DFT results

According to r²SCAN, orthorhombic InIr3B2 (Pmma, No. 51) has a mean Bader charge on iridium atoms of -0.41 e, a mean Bader charge on indium atoms of 0.76 e and a mean Bader charge on boron atoms of 0.23 e.
According to r²SCAN, FeRh2 (P-3m1) has a number of electrons in occupied 3d states per Fe atom of 6.5, an occupied Fe 3d band center relative to the Fermi level of -3.31 eV, a number of electrons in occupied 4d states per Rh atom of 8.3 and an occupied Rh 4d band center relative to the Fermi level of -2.82 eV.
At the r²SCAN level, rhombohedral Al8Pd6Mg (R-3, No. 148) shows an elastic constant C11 of 210 GPa, an elastic constant C12 of 88.1 GPa, an elastic constant C13 of 83.0 GPa, an elastic constant C33 of 266 GPa, an elastic constant C44 of 64.1 GPa and an elastic constant C14 of -0.5 GPa.
According to r²SCAN+U, Ba2LaMoO6 (P21/c) has a hole effective mass at 4° from the c* axis of 3.0 mₑ, a hole effective mass at 4 degrees from the crystallographic a direction of 6.8 mₑ and a b-axis hole effective mass of 12 mₑ.
At the r²SCAN level, orthorhombic Nb3CP (Cmcm, No. 63) shows a V_zz(C) of -0.99 ×10²¹ V/m², an asymmetry parameter η of the C EFG tensor of 0.21, a V_zz(P) of -2.32 ×10²¹ V/m² and an asymmetry parameter η of the P EFG tensor of 0.44.
According to r²SCAN, DyVO4 (I41/a) (remark: 4f levels left out) has a calculated smallest valence-to-conduction band separation at the same k-point of 3.14 eV. Experimentally, DyVO4 (I41/amd) has an optical gap of 3.72 eV (roughly, at an unstated temperature, by diffuse reflectance, on a polycrystal).
At the r²SCAN level, tetragonal GaAu3Ba (I4mm, No. 107) shows a mean Bader charge on barium atoms of 1.39 e, a mean Bader charge on gold atoms of -0.63 e and a mean Bader charge on gallium atoms of 0.51 e.
At the HSE06 level, NaCuPO4 (P21/c) shows a calculated smallest valence-to-conduction band separation at the same k-point of 3.81 eV.